Calculated properties

| crystal | space group | case | theory | remark | result | lab value |
|---|---|---|---|---|---|---|
| SnInAgHf | Pmmm | - | HSE06 | - | DOS within ~0.2 eV of E$_{F}$ 0.353 states/eV per atom; average Fermi velocity 7.200 10⁵ m/s | - |
| In2LuAlSe4S2 | P1 | - | PBEsol | doubtful | average high-frequency dielectric constant 9.971; directionally averaged long-wavelength refractive index 3.158 | - |
| CuScSrTe$_{3}$ | P2$_{1}$/m | - | PBEsol | - | mean atomic volume 27.7 Å3/atom | - |
| C15 Co$_{2}$Nb | Fd$\bar{3}$m | - | BLYP | - | mean atomic volume 13.3 Å3/atom | volume 12.95 Å³/atom (diffraction) |
| TiAl$_{2}$CaO$_{6}$ | R3 | - | MACE-MPA-0 (machine-learned potential) | - | C44 72.90 GPa; Poisson's ratio (Hill) 0.287; longitudinal sound velocity v$_{l}$ (polycrystalline) 8.604 km s⁻¹; transverse acoustic velocity v$_{T}$ in polycrystalline form 4.706 km s⁻¹; Debye temperature Θ$_{D}$ from the average sound velocity 721.3 K | - |
| GaAgPd$_{2}$ | P4/mmm | - | r2SCAN+rVV10 | - | DOS within ~0.2 eV of E$_{F}$ 0.284 states/eV per atom; average Fermi velocity 8.906 10⁵ m/s; Drude plasma energy ħω_p averaged over directions 6.761 eV; basal-plane Drude plasma energy ħω_p 6.217 eV; bare c-axis plasma frequency ω$_{p}$,c 7.733 eV; direction-averaged resistivity scaling figure of merit (ρ$_{0λ}$) 11.14 10⁻¹⁶ Ω m² | - |
| Na$_{2}$KBN$_{2}$ | I4/mmm | - | PET-MAD-S 1.6 (machine-learned potential) | - | heat of formation -0.68 eV/atom | - |
| NbGaBa$_{2}$O$_{6}$ | Fm$\bar{3}$m | -1.5% biaxial strain in the (111) plane | r2SCAN | - | a-axis lattice constant 8.007 Å; density ρ 6.902 g/cc; mean NN distance 2.158 Å; shortest Nb nearest-neighbour distance 1.993 Å; longest Nb bond length in the first coordination shell 1.993 Å; lattice strain Δd/d$_{0}$ of the (111) planes 0.865 % | - |
| In$_{5}$NiTi | P4/mmm | - | PET-OMat-S (machine-learned potential) | - | C44 17.91 GPa; Poisson's ratio (Hill) 0.359; longitudinal sound velocity v$_{l}$ (polycrystalline) 3.582 km s⁻¹; transverse acoustic velocity v$_{T}$ in polycrystalline form 1.682 km s⁻¹; Debye temperature Θ$_{D}$ from the average sound velocity 204.2 K | - |
| AlInMg$_{3}$S$_{6}$ | R3m | - | HSE06+D3(BJ) | - | theoretical E$_{g}$ 1.62 eV | - |
| PtLaSbO$_{6}$ | P312 | - | r2SCAN+D3(BJ)-ATM | doubtful | electron effective mass 2.84 m_e | - |
| Bi$_{3}$SnGaZn | C2 | - | HSE06 | - | mean atomic volume 34.0 Å3/atom | - |